Task: estimate the DFT-PBEsol result for SnSiC2 (P3m1) (+2.4% biaxial strain in (0001), no Poisson relaxation).
Answer: orientationally averaged effective hole mass (harmonic average) 0.404 m₀

Q: What does DFT-PBEsol give for MoRu2Co3 (P3m1)?
A: The a-axis lattice constant is 2.636 Å, the unit cell dimension c is 12.21 Å, the ρ is 10.73 g/cm3 and the average nearest-neighbour interatomic distance is 2.498 Å.

Task: estimate the MACE-MPA-0 (machine-learned potential) result for ScIn3O6 (R3).
Answer: compression modulus 156 GPa

Q: What does rigid-ion Morse (force field) give for scandium orthoaluminate (C2/c)?
A: The lowest q = 0 optical phonon frequency ν_opt (minus sign if imaginary) is -208.6 cm^-1.

Task: estimate the GW (G0W0@PBE) result for NbBiLi2O6 (R-3).
Answer: calculated minimum direct band gap 2.529 eV

Task: estimate the DFT-r2SCAN result for TiZrHfN3 (P3m1).
Answer: density of states N(E) averaged over approximately EF ± 0.2 eV 0.327 states/eV per atom

Task: estimate the PET-OMAD-S (machine-learned potential) result for Zn4Se3Te (Cm) (+2% axial strain in the [010] direction).
Answer: atomic volume 23.9 Å³ per atom

Task: estimate the DFT-PBEsol result for Cu4OS (P-43m) (+2% axial strain in the [111] direction).
Answer: a-axis lattice constant 4.540 Å, ρ 5.367 g/cm3, average nearest-neighbour interatomic distance 1.880 Å, min. S–1NN distance 2.095 Å, largest S–ligand distance in the first coordination shell 2.096 Å and mean transverse normal strain -1.035 %

Q: What does DFT-PBE give for WVO5 (I4mm)?
A: The magnetic moment is 0.04 μ_B/atom.

Task: estimate the PBE+D3(BJ) result for MoW2S5Se (Cm) (-1% axial strain in the [010] direction).
Answer: a-axis lattice constant 12.36 Å, b 3.146 Å, unit cell dimension c 9.551 Å, ρ 7.343 g/cm3, average nearest-neighbour interatomic distance 2.413 Å and min. W–1NN distance 2.396 Å

Q: What does DFT-PBEsol give for HInO2 (Pmn2_1)?
A: The atomic volume is 9.9 Å³ per atom.
Measurements on it find a volume of 9.80 Å³/atom (diffraction).

Q: What does DFT-PBEsol give for CdSc6B2Sb (P4/mmm)?
A: The density of states N(E) averaged over approximately EF ± 0.2 eV is 0.746 states/eV per atom.

Task: estimate the HSE06@PBE result for Al4P3As (Cm) ([010] axis strained by -3.6%, remaining dimensions unchanged).
Answer: calculated band-gap energy 1.83 eV

Q: What does DFT (LDA) give for Mo (Im-3m)?
A: The second-order elastic constant C44 is 108.1 GPa, the VRH Poisson's ratio is 0.313, the aggregate compressional wave velocity VP is 6.707 km s⁻¹, the shear sound speed (polycrystalline) is 3.500 km s⁻¹ and the Debye temperature ΘD from the average sound velocity is 471.7 K.
In experiments on it, the C44 is 110 GPa (single crystal, 293 K, ultrasonic), the Poisson's ratio is 0.293 (bcc), the longitudinal speed of sound is 6300 m/s (typical value), the transverse speed of sound is 3.41 km/s (bcc, at 2.25 MHz) and the Debye temperature is 460 K (calorimetric, natural isotopic composition).

Task: estimate the DFT-PBEsol result for WVZrC2 (R3m).
Answer: atomic volume 12.0 Å³ per atom

Task: estimate the RPBE result for CoPt2Ni2Si4 (P3m1).
Answer: E_f -0.30 eV atom⁻¹

Task: estimate the DFT (LDA) result for PbSi3C3Sn (P3m1) ((0001)-plane biaxial strain: +1.6%) (remark: doubtful: the k-mesh, or the interpolation on it, may be too coarse).
Answer: density of states N(E) averaged over approximately EF ± 0.2 eV 0.236 states/eV per atom

Task: estimate the rVV10 result for SnCuO2 (P4mm).
Answer: Fermi velocity averaged over the Fermi surface 3.730 10⁵ m/s

Q: What does DFT-PBE give for PtFeGe2 (P2_1) ((001)-plane biaxial strain: +1.2%)?
A: The maximum site-projected spin moment is 1.728 μ_B, the E_strained − E_unstrained is 1.487 meV per atom and the mean biaxial stress (tension positive) is 1.355 GPa.

Q: What does PET-OMat-S+D3(BJ) (machine-learned potential) give for trigonal tellurium (P3_121) (remark: without LO-TO splitting)?
A: The ω_max(Γ) is 134 cm^-1.
Experiment gives it a highest zone-centre phonon of 142 cm⁻¹ (Raman).

Task: estimate the DFT-PBE result for GeHf2O6 (C222) ((100)-plane biaxial strain: -1%).
Answer: E_strained − E_unstrained 1.159 meV per atom and mean biaxial stress (tension positive) -0.758 GPa

Q: What does DFT-r2SCAN give for AlYN2 (P-4m2)?
A: The orientationally averaged effective hole mass (harmonic average) is 1.156 m₀.

Q: What does MACE-MPA-0 (machine-learned potential) give for AuZn2Ga2 (Ccc2) (-1.5% biaxial strain in the (010) plane) (remark: doubtful: it relaxed to a cell whose proportions differ from the given one's by over 8%)?
A: The atomic volume is 18.0 Å³ per atom.

Task: estimate the MACE-MPA-0 (machine-learned potential) result for GeSiN2O (Cm) (+1% axial strain in the [010] direction).
Answer: E_strained − E_unstrained 0.883 meV per atom and uniaxial stress (+ tensile, − compressive) 2.174 GPa